Simulation summary

Task: estimate the HSE06 result for ordered Cd₀.₄Zn₀.₆O [No. 8] (-1.2% uniaxial strain along [100]).
Answer: cell volume per atom 13.4 Å3/atom

Task: estimate the PET-OMat-S (machine-learned potential) result for W₄Nb₃ [No. 139].
Answer: cell volume per atom 17.0 Å3/atom

Q: What does r2SCAN give for InCu₂Sb [No. 166]?
A: The cell volume per atom is 19.3 Å3/atom.

Q: What does r2SCAN give for Cu3Ge [I4/mmm]?
A: The cell volume per atom is 12.4 Å3/atom.

Q: What does r²SCAN+SOC give for Pd₅In [No. 123]?
A: The cell volume per atom is 15.8 Å3/atom.

Q: What does mBEEF give for Y₂AgC [No. 166]?
A: The cell volume per atom is 21.3 Å3/atom.

Task: estimate the TM result for Rb₅NaSOTe [No. 99].
Answer: cell volume per atom 41.4 Å3/atom

Q: What does GFN1-xTB (tight binding) give for ordered Ge₀.₅Si₀.₅C [No. 115] (+3% biaxial strain in the (001) plane)?
A: The cell volume per atom is 12.2 Å3/atom.

Q: What does mBEEF give for ordered Ga₀.₇₅Al₀.₂₅P₀.₂₅As₀.₇₅ [No. 25] (+1.5% biaxial strain in the (001) plane) (remark: doubtful: the cell may not be fully relaxed)?
A: The cell volume per atom is 22.8 Å3/atom.

Q: What does PBEsol+D4+SOC give for Mg₂Al₂S₂Se₃ [No. 164]?
A: The cell volume per atom is 21.3 Å3/atom.

Task: estimate the r2SCAN result for Sc₃HfZr₂Ni₆ [No. 12] (+2% biaxial strain in the (001) plane).
Answer: cell volume per atom 16.2 Å3/atom

Q: What does BLYP give for BaZrN2 [P4/nmm] (at 12 GPa)?
A: The cell volume per atom is 17.3 Å3/atom.

Task: estimate the MACE-MPA-0 (machine-learned potential) result for YScIn₂N₄ [No. 65].
Answer: cell volume per atom 13.1 Å3/atom

Task: estimate the HISS result for CoAuBi₃ [No. 11].
Answer: cell volume per atom 24.2 Å3/atom

Task: estimate the LDA result for MgGeSe3 [R-3].
Answer: cell volume per atom 21.8 Å3/atom

Task: estimate the vdW-DF-cx result for CsLi2Cl2I [P21/m].
Answer: cell volume per atom 30.5 Å3/atom

Task: estimate the SevenNet-l3i5 (machine-learned potential) result for lanthanum tantalate [No. 15].
Answer: cell volume per atom 14.1 Å3/atom
Measurements on LaTaO4 (Cmc21) find a volume of 13.63 Å³/atom (diffraction).

Task: estimate the SOGGA11 result for TiCu₂ [No. 227].
Answer: cell volume per atom 14.9 Å3/atom

Q: What does r2SCAN give for SrAg₂Sn₂ [No. 139]?
A: The cell volume per atom is 25.7 Å3/atom.
As measured, it has a volume of 25.58 Å³/atom (diffraction).

Q: What does r²SCAN+D3(BJ) give for ordered In₀.₃₇₅Ga₀.₆₂₅Se₀.₆₂₅S₀.₃₇₅ [No. 156] (at 2 GPa)?
A: The cell volume per atom is 23.8 Å3/atom.

Task: estimate the vdW-DF3-opt1 result for ordered AlP₀.₅As₀.₅ [No. 156].
Answer: cell volume per atom 21.8 Å3/atom

Task: estimate the r2SCAN result for lead(II) oxide [No. 87].
Answer: cell volume per atom 23.9 Å3/atom
In the lab, PbO (P4/nmm) shows a volume of 19.63 Å³/atom (78 K, diffraction).

Q: What does PET-OMat-S (machine-learned potential) give for Co₃Ge [No. 221]?
A: The cell volume per atom is 11.4 Å3/atom.

Task: estimate the r²SCAN+rVV10 result for CsCdTlCl6 [P312] (-0.75% biaxial strain in the (0001) plane).
Answer: cell volume per atom 33.7 Å3/atom